DFT results

B19 PtTi (Pmma, No. 51) by PBE → enthalpy of formation -0.93 eV per atom
V<sub>2</sub>ZnBa<sub>2</sub>O<sub>8</sub> (P2<sub>1</sub>/c, No. 14) by PBE+D3 → enthalpy of formation -2.63 eV per atom
α-AgGaO2 (R-3m) by LDA → enthalpy of formation -1.50 eV per atom
calcium difluoride (Fm-3m, No. 225) by LDA → enthalpy of formation -4.22 eV per atom [experiment: formation enthalpy = -1219.6 kJ/mol]
cuprostibite (dicopper antimonide) by PET-MAD (a learned potential that was trained on r²SCAN), at its own relaxed structure and not DFT's → enthalpy of formation 0.04 eV per atom [experiment: formation enthalpy = -12 kJ/mol (thermochemical compilation)]
Laves phase Bi<sub>2</sub>Cs (Fd-3m, No. 227) by BEEF-vdW → enthalpy of formation -0.34 eV per atom
rock salt cerium monosulfide by revTPSS → enthalpy of formation -2.09 eV per atom [experiment: formation enthalpy = -2.381 eV/atom (298 K)]
spinel manganous ferrite by revPBE → enthalpy of formation -1.24 eV per atom [experiment: formation enthalpy = -292.8 kcal/mol (spinel, 298 K, galvanic cell EMF)]
La2S3 (Pnma) by r²SCAN+rVV10 → enthalpy of formation -2.54 eV per atom [experiment: formation enthalpy = -1184.1 kJ/mol (rhomb, 298 K)]
skutterudite Ru<sub>4</sub>LaSb<sub>12</sub> by LAK → enthalpy of formation -0.36 eV per atom
Heusler InZrPd<sub>2</sub> by HSE06+D3 → enthalpy of formation -0.90 eV per atom
orthorhombic silicon monophosphide (Cmc2<sub>1</sub>, No. 36) by BEEF-vdW → enthalpy of formation -0.17 eV per atom [experiment: formation enthalpy = -61.9 kJ/mol (298 K)]
MgCu<sub>2</sub>SiS<sub>4</sub> (Pmn2<sub>1</sub>, No. 31) by PBE → enthalpy of formation -0.71 eV per atom
monoclinic copper germanium sulphide by r2SCAN → enthalpy of formation -0.41 eV per atom [experiment: formation enthalpy = -214 kJ/mol (by electromotive force measurements)]
trirutile zinc antimonate by PBE0 → enthalpy of formation -1.46 eV per atom
hexagonal yttrium indate (P6<sub>3</sub>cm, No. 185) by r2SCAN → enthalpy of formation -2.86 eV per atom
A15 IrCr<sub>3</sub> by HSE06 → enthalpy of formation 0.10 eV per atom
Heusler GaTiNi<sub>2</sub> by PET-OMATPES (a learned potential that was trained on r²SCAN), at its own relaxed structure and not DFT's → enthalpy of formation -0.55 eV per atom [experiment: formation enthalpy = -170 kJ/mol, or -0.441 eV per atom (give or take 0.023, by high-temperature direct reaction calorimetry)]
CsCl-type AgLa (Pm-3m, No. 221) by r²SCAN+rVV10 → enthalpy of formation -0.24 eV per atom
AgTlTe<sub>2</sub> (I-4m2, No. 119) by revPBE → enthalpy of formation -0.04 eV per atom [experiment: formation enthalpy = -71.51 kJ/mol (298 K, EMF)]
tungsten tetrachloride oxide (I4, No. 79) by optB88-vdW → enthalpy of formation -1.45 eV per atom [experiment: formation enthalpy = -671.1 kJ/mol (tetragonal, 298 K)]
cubic lutetium dihydride by vdW-DF-cx → enthalpy of formation -0.71 eV per atom [experiment: formation enthalpy = -49.5 kcal/mol (from dissociation pressures)]
rock-salt MgS (Fm-3m) by PBEsol → enthalpy of formation -1.48 eV per atom [experiment: formation enthalpy = -346 kJ/mol (298.15 K)]
strontium tetraborate (Pmn2<sub>1</sub>, No. 31) by vdW-DF3-opt2 → enthalpy of formation -2.81 eV per atom [experiment: formation enthalpy = -3332.6 kJ/mol (orthorhombic, 298 K)]
pentavanadium trisilicide (I4/mcm, No. 140) by r2SCAN → enthalpy of formation -0.62 eV per atom [experiment: formation enthalpy = -395 kJ/mol]
C15 ytterbium dialuminide by optB86b-vdW → enthalpy of formation -0.45 eV per atom
Sn<sub>4</sub>Ni<sub>3</sub> (C2/m, No. 12) by optB86b-vdW → enthalpy of formation -0.24 eV per atom [experiment: formation enthalpy = -177.3 kJ/mol]
sanbornite (barium disilicate) by LDA → enthalpy of formation -3.25 eV per atom [experiment: formation enthalpy = -585.5 kcal/mol (298 K)]
alunite (KAl<sub>3</sub>S<sub>2</sub>O<sub>14</sub>H<sub>6</sub>) by vdW-DF2 → enthalpy of formation -1.92 eV per atom [experiment: formation enthalpy = -5169.8 kJ/mol (alunite, 298 K, synthetic, almost stoichiometric)]
Mg<sub>2</sub>Ca (P6<sub>3</sub>/mmc, No. 194) by r²SCANh → enthalpy of formation -0.13 eV per atom [experiment: formation enthalpy = -40.2 kJ/mol (Laves phase, 298 K, Sn solution calorimetry)]
CsSCN (Pnma) by vdW-DF2 → enthalpy of formation -0.62 eV per atom [experiment: formation enthalpy = -50 kcal/mol (298 K, thiocyanate)]
alpha-moly disilicide (I4/mmm, No. 139) by optB86b-vdW → enthalpy of formation -0.47 eV per atom [experiment: formation enthalpy = -131.9 kJ/mol (tetragonal)]